Calculated properties

Calculations on trigonal HfW2SiC4 [#156] with DFT (PBEsol) (remark: without LO-TO splitting) yield a top optical phonon of 790 cm⁻¹.

Calculations on monoclinic MgCd3OTe3 [#6] with MACE-MPA-0 (machine-learned potential) (remark: without LO-TO splitting) yield a top optical phonon of 483 cm⁻¹.

With PET-OMat-S (machine-learned potential), we obtain for triclinic Mg2Zn3CdS2Se4 [#1] (under biaxial strain of -4.5% in the (100) plane, other dimensions fixed) (remark: without LO-TO splitting) a top optical phonon of 395 cm⁻¹.

Calculations on monoclinic In2TeS4 [#12] ((001)-plane biaxial strain: -0.75%) with DFT-LDA (remark: without LO-TO splitting) yield a top optical phonon of 350 cm⁻¹.

With DFT (PBEsol), we obtain for LiTiPdIn [F-43m] (remark: without LO-TO splitting) a top optical phonon of 400 cm⁻¹.

With r2SCAN meta-GGA, we obtain for LuCo2Ge2 [I4/mmm] (remark: without LO-TO splitting) a top optical phonon of 316 cm⁻¹.

With DFT (PBEsol), we obtain for cubic NiSi2 [#225] ((110)-plane biaxial strain: -0.75%) (remark: without LO-TO splitting) a top optical phonon of 342 cm⁻¹.

With MACE-MPA-0 (machine-learned potential), we obtain for monoclinic Cs2HOCl [#11] (remark: without LO-TO splitting) a top optical phonon of 3668 cm⁻¹.

With DFT (PBEsol), we obtain for pyrite-type PbO2 [Pa-3] (remark: without LO-TO splitting) a top optical phonon of 536 cm⁻¹. When PbO2 (P42/mnm) is measured, the highest zone-centre phonon is 653 cm⁻¹ (Raman).

With r2SCAN meta-GGA, we obtain for tetragonal ordered CdS0.25Se0.25Te0.5 [#111] ([001], [100] shear strain component = +2.25%) (remark: without LO-TO splitting) a top optical phonon of 239 cm⁻¹.

Calculations on tetragonal MgPt2Al [#123] with DFT (PBEsol) (remark: without LO-TO splitting) yield a top optical phonon of 343 cm⁻¹.

Calculations on K3Sc2AlSb3H3 [R3] with PET-MAD-S 1.6+D3(BJ) (machine-learned potential) (remark: without LO-TO splitting) yield a top optical phonon of 1611 cm⁻¹.

With HSE06 hybrid DFT, we obtain for TiMnRhPb [F-43m] (remark: without LO-TO splitting) a top optical phonon of 240 cm⁻¹.

Calculations on monoclinic Mg2Cd2Hg2TeS5 [#5] (uniaxially strained by +3% along [010], zero transverse strain) with DFT (PBEsol) (remark: without LO-TO splitting) yield a top optical phonon of 323 cm⁻¹.

With DFT (PBEsol), we obtain for HfSi5C6 [R3] (remark: without LO-TO splitting) a top optical phonon of 876 cm⁻¹.

Calculations on rhombohedral PbHgZn2S4 [#160] with DFT (PBEsol) (remark: without LO-TO splitting) yield a top optical phonon of 323 cm⁻¹.

With DFT (PBEsol), we obtain for cubic Hg3Te2Cl2 [#199] (remark: without LO-TO splitting) a top optical phonon of 182 cm⁻¹.

Calculations on Y4S3O4 [Amm2] with SevenNet-0+D3(BJ) (machine-learned potential) (remark: without LO-TO splitting) yield a top optical phonon of 554 cm⁻¹.

Calculations on α-KHF2 [I4/mcm] with DFT (PBEsol) (remark: without LO-TO splitting) yield a top optical phonon of 1786 cm⁻¹. Experiment gives it a highest zone-centre phonon of 1450 cm⁻¹ (infrared absorption between 90 and 293 K).

Calculations on tetragonal Ba2As [#139] with r2SCAN meta-GGA (remark: without LO-TO splitting) yield a top optical phonon of 139 cm⁻¹.

With DFT-LDA, we obtain for trigonal Sc3As2S [#164] ((0001)-plane biaxial strain: +2.4%) (remark: without LO-TO splitting) a top optical phonon of 301 cm⁻¹.

With PET-OMat-S (machine-learned potential), we obtain for cubic RuNiMgGa [#216] (remark: without LO-TO splitting) a top optical phonon of 329 cm⁻¹.

With PET-OMAD-S (machine-learned potential), we obtain for thortveitite-type Cd2V2O7 (remark: without LO-TO splitting) a top optical phonon of 904 cm⁻¹.

Calculations on tetragonal Hf2MoPt [#123] with HSE06 hybrid DFT (remark: without LO-TO splitting) yield a top optical phonon of 205 cm⁻¹.